DFT results

| compound | space group | system | theory | remark | result | experimental value |
|---|---|---|---|---|---|---|
| alpha-W2C | P-3m1 | -0.8% biaxial strain in the (0001) plane | MACE-MPA-0 (machine-learned potential) | without LO-TO splitting | highest Γ-point phonon frequency 488 cm⁻¹ | - |
| NiAl$_3$ intermetallic | I4/mmm, tetragonal | - | PBE | without LO-TO splitting | highest Γ-point phonon frequency 366 cm⁻¹ | - |
| rock-salt CdTe | Fm-3m | +1% biaxial strain in the (001) plane | SevenNet-l3i5 (machine-learned potential) | - | strain energy per atom 1.359 meV atom⁻¹; mean in-plane normal stress in the tension-positive convention 0.738 GPa | - |
| Ir$_4$CoCu$_4$Al$_7$ intermetallic | Cmm2, orthorhombic | - | LDA | - | density of electronic states g(E) within roughly 0.4 eV on either side of the Fermi level 0.438 states/eV per atom; spin polarisation of the electronic states near the Fermi level -36.33 %; maximum local spin moment 1.420 μ_B | - |
| WSTe | P-6m2, hexagonal | - | r2SCAN+D3(BJ) | - | mass density 8.898 g/cm^3; ⟨d$_{NN}$⟩ 2.570 Å; a 3.334 Å; c-axis length 13.32 Å; ⟨d$_{NN}$⟩ (W site, 6-fold coordination) 2.570 Å | - |
| InCuSn intermetallic | I4/mmm, tetragonal | with the lattice vectors of AgCuSn | LDA | - | density of electronic states g(E) within roughly 0.2 eV on either side of the Fermi level 0.340 states/eV per atom | - |
| Sr2HfPbO6 | P4/mmm | - | PBE | - | calculated band gap E$_g$ 0.83 eV | - |
| NaI | Pm-3m | - | B3LYP | - | calculated smallest valence-to-conduction band gap at the same k-point 4.164 eV | NaI (Fm-3m): band gap = 6.0 eV |
| titanium molybdenum nitride (TiMoN$_2$) | P6$_3$/mmc, hexagonal | P = 4 GPa | PBEsol | without LO-TO splitting | highest Γ-point phonon frequency 638 cm⁻¹ | - |
| BaCaTi2O6 | Pm | at 12 GPa | HSE06 | - | calculated band gap E$_g$ 3.43 eV | - |
| magnesium zirconium osmium carbide (MgZrOs$_2$C$_4$) | P4mm, tetragonal | -2% (110) biaxial strain | PBE | - | calculated band gap E$_g$ 0.00 eV | - |
| HfTiC2 | P-6m2 | - | MACE-MPA-0 (machine-learned potential) | doubtful: it relaxed to a cell whose proportions differ from the given one's by over 8%; without LO-TO splitting | highest Γ-point phonon frequency 594 cm⁻¹ | - |
| IrCo$_2$Ni intermetallic | P3m1, trigonal | - | PBEsol | doubtful: it includes the strain energy of another functional's geometry | formation energy 0.08 eV/atom | - |
| LaSc2S4Cl | P4/mmm | - | PBE | - | bulk modulus B$_0$ 57 GPa | - |
| HfSnCl8 | P2 | - | LDA | - | formation energy -1.56 eV/atom | - |
| BaPbHf2O6 | P4/mmm | - | PBEsol | - | formation energy -3.08 eV/atom | - |
| tin selenide (SnSe$_2$) | - | isolated sheet, uniaxially strained in-plane by +2.4%, normal to a shortest lattice vector, remaining dimensions unchanged | PBE | - | ⟨d$_{NN}$⟩ 2.748 Å; z$_{max}$ − z$_{min}$ of the atomic positions 3.163 Å; distance from selenium to the closest atom in its first coordination shell 2.748 Å; distance from Se to its farthest first-shell neighbor 2.780 Å | - |
| wolframite-type TaScO$_4$ | - | -4.5% (001) biaxial strain | PET-MAD-S 1.6+D3(BJ) (machine-learned potential) | - | min. optical phonon freq. at Γ (imag. as negative) 113.9 cm⁻¹ | - |
| BiSbGa$_2$Te$_6$ | - | isolated sheet, biaxial in-plane strain ε = +6% | WC | - | calculated smallest valence-to-conduction band gap at the same k-point 0.621 eV | - |
| lithium chromium sulfide (LiCrS$_2$) | C2/m, monoclinic | uniaxially strained by -0.5% along [001] | PBEsol | - | a 5.825 Å; lattice constant b 3.445 Å; c-axis length 5.928 Å; mass density 3.436 g/cm^3; ⟨d$_{NN}$⟩ 2.416 Å; distance from lithium to the closest atom in its first coordination shell 2.533 Å | unstrained LiCrS2 (ordered NiAs type, P-3m1): density = 3.26 g/cm³ (X-ray density, X-ray diffraction) |
| Co$_{10}$B$_4$CTe | I422, tetragonal | -3% (001) biaxial strain | PBE | - | V/N 9.1 Å³/atom | - |
| magnesium zinc tungsten oxide (MgZnW$_2$O$_8$) | P2, monoclinic | +2% biaxial (001) strain at constant perpendicular cell length | PBE0@PBE | - | calculated smallest valence-to-conduction band gap at the same k-point 5.568 eV | - |
| Sr2PdO3 | Immm | +1% uniaxial strain along [001] | PBEsol | - | min. optical phonon freq. at Γ (imag. as negative) -153.4 cm⁻¹ | - |
| CuGaW2O8 | P2 | +0.5% biaxial strain in the (010) plane | PBE | - | average electron effective mass 1.56 mₑ | - |
| Ga$_3$PAs$_2$ | Cc, monoclinic | +1.5% (010) biaxial strain | r2SCAN | - | distance from P to its farthest first-shell neighbor 2.407 Å; lattice strain perpendicular to the (010) planes -0.709 % | - |
| La$_2$Cu$_2$ZnSn intermetallic | Pc, monoclinic | - | optB86b-vdW | doubtful: it includes the strain energy of another functional's geometry | formation energy -0.39 eV/atom | - |
| zirconium titanium nickel silicide (ZrTi$_2$NiSi$_4$) | Pm, monoclinic | - | revPBE | - | calculated band gap E$_g$ 0.00 eV | - |
| lutetium indium niobium oxide (Lu$_4$InNbO$_{10}$) | Cc, monoclinic | - | SevenNet-0+D3(BJ) (machine-learned potential) | - | V/N 15.2 Å³/atom | - |
| Al$_2$GaP$_2$As | Imm2, orthorhombic | - | PBEsol | - | distance from P to its farthest first-shell neighbor 2.377 Å | - |
| niobium titanium carbide (NbTiC) | P3m1, trigonal | - | PBE | - | formation energy -0.59 eV/atom | - |
| wurtzite CuI | - | - | PBEsol+SOC | - | calculated band gap E$_g$ 0.85 eV | CuI (F-43m): band gap = 3.0 eV |
| defect chalcopyrite CdGa2S4 | I-4 | - | PET-MAD-S 1.6 (machine-learned potential) | - | V/N 22.8 Å³/atom | volume = 22.37 Å³/atom (diffraction) |